Calculated properties

1. Ti$_5$GeSi$_2$ (space group Ama2), point defect $\mathrm{Hf_{Ti}}$ (site 4 of 5), 1 in every 20 substituted: optB88-vdW density of states within about 0.4 eV of the Fermi energy 0.713 states/eV per atom
2. SrAgIn2 (space group Cmcm), neutral Ag-on-In antisite, 32-atom cell: HISS density of states within about 0.4 eV of the Fermi energy 0.320 states/eV per atom
3. Zr$_3$Ti$_3$GeSi$_2$ (space group P31m), point defect $\mathrm{Ta_{Ti}}$, 1 in every 9 substituted: r2SCAN+SOC density of states within about 0.4 eV of the Fermi energy 0.598 states/eV per atom
4. Pd$_3$Se$_4$ (space group R-3m), neutral point defect $\mathrm{Se_{Pd}}$ (next to 6 Se), periodic cell with 28 atoms: optB88-vdW density of states within about 0.4 eV of the Fermi energy 0.439 states/eV per atom
5. Ti$_5$Al$_2$CN$_2$ (space group R-3m), point defect $\mathrm{Pb_{Ti}}$ (next to 6 N), 1 in every 20 substituted: HSE06 density of states within about 0.4 eV of the Fermi energy 0.325 states/eV per atom
6. Hf$_2$Pd$_3$In (space group P-3m1), point defect $\mathrm{Al_{In}}$, 1 in every 6 substituted: r2SCAN+SOC density of states within about 0.4 eV of the Fermi energy 0.577 states/eV per atom
7. Y$_4$Ag (space group I4/m), neutral point defect $\mathrm{Y_{i}}$, periodic cell with 25 atoms: PBEsol density of states within about 0.4 eV of the Fermi energy 1.297 states/eV per atom
8. MoPt3Ni3 (space group P63/m): optPBE-vdW density of states within about 0.4 eV of the Fermi energy 0.997 states/eV per atom
9. Y$_2$Cu$_4$AlGe$_3$ (space group C222), point defect $\mathrm{Sn_{Ge}}$ (5-fold site), 1 in every 9 substituted: HSE06 density of states within about 0.4 eV of the Fermi energy 0.265 states/eV per atom
10. Sc2Rh4TlAl (space group P4/mmm): HISS density of states within about 0.4 eV of the Fermi energy 0.169 states/eV per atom
11. Ca2HfIr3 (space group P63/mmc), neutral Hf-on-Ir antisite, 36-atom cell: r2SCAN+SOC density of states within about 0.4 eV of the Fermi energy 0.616 states/eV per atom
12. TiTaAl$_4$ (space group Cmcm), neutral point defect $\mathrm{N_{i}}$, periodic cell with 36 atoms: MS-PBEl density of states within about 0.4 eV of the Fermi energy 0.442 states/eV per atom
13. UCu$_2$Si$_2$ (space group I4/mmm): HSE06 density of states within about 0.4 eV of the Fermi energy 0.320 states/eV per atom, spin polarization near E$_F$ 47.54 %, max. atomic spin moment m$_s$ 2.478 Bohr magnetons [measured: ordered moment 2 μB (for U, neutron powder diffraction)]
14. VRh2Pt (space group Ama2): r2SCAN density of states within about 0.4 eV of the Fermi energy 0.795 states/eV per atom
15. MoIr$_3$O$_8$ (space group R-3): LDA density of states within about 0.4 eV of the Fermi energy 0.387 states/eV per atom
16. Sc4PS4 (space group I4/m), neutral P vacancy, 36-atom cell: HSE06 density of states within about 0.4 eV of the Fermi energy 0.351 states/eV per atom